Calculated properties

HSE predicts that monoclinic Ca2RuIrO6 (space group P2_1/c) has a volume of 11.3 Å³ per atom.
r²SCAN predicts that tetragonal AcNb4O6 (space group P4/mmm) has a volume of 12.9 Å³ per atom.
r²SCAN predicts that orthorhombic strontium metaborate (space group Pbcn) has a volume of 12.3 Å³ per atom. When it is measured, the volume is 12.26 Å³/atom (293 K, diffraction).
r²SCAN predicts that monoclinic Sc4SbTe4 (space group C2/m) has a volume of 28.1 Å³ per atom.
r²SCAN gives Mn3PaO6 (space group P1) a volume of 12.2 Å³ per atom.
r²SCAN+rVV10 gives rhombohedral ordered PbSe0.25S0.75 (space group R-3m) a volume of 27.0 Å³ per atom.
HSEsol gives CaNbO4 (space group P-1) a volume of 13.8 Å³ per atom.
r²SCAN gives monoclinic OsAsP (space group P2/m) a volume of 15.9 Å³ per atom.